Simulation summary

HfNi$_{4}$Si$_{4}$Ti$_{2}$Zr (Cm), uniaxially strained by +0.8% along [100] by v2-sregTM => computed band gap 0.00 eV
AlGa$_{2}$InSb$_{4}$ (Ama2) by r²SCAN => onset of strong absorption (10 per μm) 1.667 eV, reflectance at 589 nm 42.31 %, refractive index at 589 nm 4.281, extinction coefficient at 589 nm 1.338, refractive index at 193 nm 0.776, extinction coefficient at 193 nm 2.247
CoLiSiZr (P4$_{2}$/mmc) by GGA-PBEsol => volume 13.2 Å³/atom
Mg$_{2}$PbSe$_{2}$Te (P3m1) by GGA-PBEsol => shear modulus (Hill average) 30.08 GPa, Young's modulus (Hill average) 76.47 GPa, elastic constant C11 89.44 GPa, elastic constant C12 35.45 GPa, elastic constant C13 39.26 GPa
Ca4MgSe5 (R-3m) by MACE-MPA-0 (machine-learned potential) (remark: without LO-TO splitting) => top optical phonon 278 cm-1
PtS$_{6}$VZr (P3m1), fixed HfZrPtS$_{6}$ cell by rev-vdW-DF2 => density of states within about 0.2 eV of the Fermi level 0.375 states/eV per atom, spin polarisation near the Fermi level 77.27 %, largest spin moment on one atom 1.247 μB
CoNi$_{4}$Sc (F$\bar{4}$3m) by SevenNet-l3i5 (machine-learned potential) (remark: without LO-TO splitting) => top optical phonon 385 cm-1
LaScOSe2 (P4/nmm) by MACE-MPA-0 (machine-learned potential) => elastic constant C44 25.20 GPa, Poisson's ratio (Hill average) 0.297, longitudinal speed of sound in a polycrystal 4.724 km/s, transverse speed of sound in a polycrystal 2.539 km/s, elastic Debye temperature 300.0 K
Cu$_{5}$Sn (R32) by mTASK => density of states within about 0.2 eV of the Fermi level 0.251 states/eV per atom
Cu2HgSnS3Te (Cm) by GGA-PBEsol (remark: doubtful: the average over energy may be far from the value at the Fermi level itself, and can even change the other way) => density of states within about 0.2 eV of the Fermi level 0.069 states/eV per atom
Ba$_{2}$BiO$_{9}$Pb$_{2}$Sc (Cmmm) by r²SCAN => lattice constant a 5.935 Å, lattice constant b 17.91 Å, lattice constant c 4.238 Å, density 8.015 g/cm³, mean distance to the nearest neighbour 2.220 Å
Al$_{6}$CoCu$_{3}$Ni$_{2}$ (Pm), +1.5% biaxial strain parallel to (001) by r²SCAN (remark: doubtful) => volume 12.4 Å³/atom
CsRbZnFeH6 (P3m1) by PET-OMat-S (machine-learned potential) => bulk modulus 25 GPa
CoFe$_{3}$Ni$_{4}$Pt$_{4}$ (Pmm2) by GGA-PBEsol => density of states within about 0.4 eV of the Fermi level 0.913 states/eV per atom, spin polarisation near the Fermi level -51.06 %, largest spin moment on one atom 2.973 μB
4H-gallium selenide, shear strain of +3.6% between the [11$\bar{2}$0] and [0001] directions by r2SCAN+D3(BJ) => hole mass (harmonic mean over directions) 0.308 m_e, energy relative to the unstrained cell 0.935 meV/atom, shear stress 0.335 GPa; vs lab value: GaSe (P63mc): hole mass = 1.17 m_e (film, 3 layers, in the basal plane, room-temperature ARPES)
Rh$_{4}$SbZn$_{3}$ (I4/mmm) by PET-MAD-S 1.6 (machine-learned potential) => lowest optical phonon at the zone centre (negative if imaginary) 110.3 cm⁻¹